Computed values

At the HSE06 hybrid DFT level, LaAlSn2 in P-3m1 shows a V/N of 28.1 Å³/atom.
At the HSE06 hybrid DFT level, SbGa3P3As in R3m shows a heat of formation of -0.20 eV atom⁻¹.
At the r2SCAN meta-GGA level, FrCsAgGaCl6 in F-43m shows a lowest zone-centre optic mode frequency (negative when imaginary) of 48.98 cm⁻¹, a direction-averaged optical dielectric constant of 3.549, a polarization-averaged long-wavelength refractive index of 1.884 and an optical anisotropy Δn (ne − no) of 0.000.
According to HSEsol, A15 V3Ge in Pm-3n (applied [001]–[110] shear of +1.2%) has an electronic DOS in a window of about ±0.2 eV centered on the Fermi energy of 1.003 states/eV per atom, an energy difference ΔE with respect to the unstrained lattice of -0.386 meV per atom and a shear stress τ of 0.200 GPa.
According to GGA-PBEsol, Pb3Sn2SeTe4 in R-3m has a heat of formation of -0.37 eV atom⁻¹.
At the r2SCAN meta-GGA level, Rb3RhH6 in Fm-3m (remark: without LO-TO splitting) shows a top zone-centre optical mode of 1934 cm⁻¹.
At the HSE06 hybrid DFT level, Cu3Sc3SiSe8 in P-4 (under biaxial strain of -1.2% in the (001) plane) (remark: without LO-TO splitting) shows a top zone-centre optical mode of 421 cm⁻¹.
At the GGA-PBEsol level, BeCd2ZnTe4 in R3m (remark: without LO-TO splitting) shows a top zone-centre optical mode of 465 cm⁻¹.
At the HSE06 hybrid DFT level, Cs2Na2OAt2 in I4/mmm (remark: doubtful) shows a hole effective mass (harmonic mean over directions) of 2.380 m0.
According to GGA-PBEsol, rutile magnesium difluoride in P4_2/mnm (initial symmetry Pnnm) has a V/N of 10.9 Å³/atom. When MgF2 (P42/mnm) is measured, the volume is 10.88 Å³/atom (diffraction).
According to B3LYP, Cd5S4Se in R3m (at 8 GPa) has a calculated minimum direct band gap of 2.117 eV.
According to rVV10, H2AlI5 in P1 (remark: without LO-TO splitting) has a top zone-centre optical mode of 1905 cm⁻¹.
At the MACE-MPA-0 (machine-learned potential) level, MoIn4 in Im-3m shows a heat of formation of 0.11 eV atom⁻¹.
According to HSE06+D3(BJ), NbOCl2Br in C2/m (remark: without LO-TO splitting) has a top zone-centre optical mode of 422 cm⁻¹.
According to r2SCAN meta-GGA, Sc3Pt2Zn in P4/mmm has a density ρ of 9.138 g cm⁻³, a nearest-neighbor distance averaged over all atoms of 2.843 Å, a lattice parameter a of 3.331 Å, a c of 9.668 Å and a mean distance between the platinum site and the 14 closest atoms of 3.035 Å.
At the DFT-LDA level, MnNiAl2 in Cmmm shows a magnetization M of 0.51 μB/atom. Measurements on Ni0.5Mn0.5Al (alloy, Pm-3m) find a saturation moment per atom of 0.385 μB (4 K, vibrating sample magnetometry).
At the MACE-MPA-0+D3(BJ) (machine-learned potential) level, Y2ScInN4 in Pmm2 shows a V/N of 13.2 Å³/atom.
According to HSE06 hybrid DFT, K2HgTe2 in I4/mmm has a calculated minimum direct band gap of 2.361 eV and an optical transition energy (median) of 5.381 eV.
According to BEEF-vdW, ZrTaAlC in P63mc has an electronic DOS in a window of about ±0.2 eV centered on the Fermi energy of 0.330 states/eV per atom.
At the r2SCAN0 level, aluminum(III) oxide in P6_3/mmc shows a calculated electronic band gap of 7.48 eV. Experimentally, Al2O3 (phase not stated) has a band gap of 8.85 eV (perpendicular orientation).
According to HSE06 hybrid DFT, AlNb2Ru3 in P4/mmm has a calculated electronic band gap of 0.00 eV.
At the MACE-MPA-0 (machine-learned potential) level, Pd3In in Pm-3m (under biaxial strain of -0.75% in the (111) plane) (remark: without LO-TO splitting) shows a top zone-centre optical mode of 179 cm⁻¹.
According to vdW-DF3-opt1, InGa3Al2P6 in C222 (remark: doubtful: it includes the strain energy of another functional's geometry) has a heat of formation of -0.44 eV atom⁻¹.
At the GGA-PBEsol level, MgCd2S3 in Immm shows a calculated electronic band gap of 0.56 eV.
At the GGA-PBEsol level, Ba3SrZnCd in Amm2 shows a V/N of 40.7 Å³/atom.
According to GGA-PBEsol, CoNiAl2 in Pmc2_1 has an electronic DOS in a window of about ±0.2 eV centered on the Fermi energy of 0.676 states/eV per atom, a Hill-averaged shear modulus GH of 41.62 GPa, a Young's modulus E in the Hill approximation of 115.2 GPa, a Hill-averaged Poisson ratio of 0.383, a polycrystalline longitudinal elastic wave velocity vl of 6.045 km/s and a polycrystalline transverse sound velocity of 2.630 km/s.
At the WC level, TiMoCN in I-4m2 (on the lattice of TiNbCN) shows an electronic DOS in a window of about ±0.2 eV centered on the Fermi energy of 0.619 states/eV per atom.
According to PET-OMat-S (machine-learned potential), ZrTa3Si2 in Fmm2 has a bulk modulus B of 182 GPa.
At the SevenNet-0+D3(BJ) (machine-learned potential) level, Mg2PbHgTe4 in P3m1 shows a heat of formation of -0.48 eV atom⁻¹.
At the r2SCAN+rVV10+SOC level, NiPtCu8 in P4/m (under biaxial strain of +1.6% in the (001) plane) shows an energy difference ΔE with respect to the unstrained lattice of 2.440 meV per atom and a direction-averaged in-plane stress σip (positive for tension) of 1.979 GPa.
At the vdW-DF-cx level, half-Heusler MgPtSb in F-43m shows an electronic DOS in a window of about ±0.2 eV centered on the Fermi energy of 0.418 states/eV per atom and an average Fermi velocity of 7.959 10⁵ m/s.
According to rev-vdW-DF2, Hf2ZrSe4Te2 in P3m1 (at a pressure of 2 GPa) has a V/N of 25.1 Å³/atom.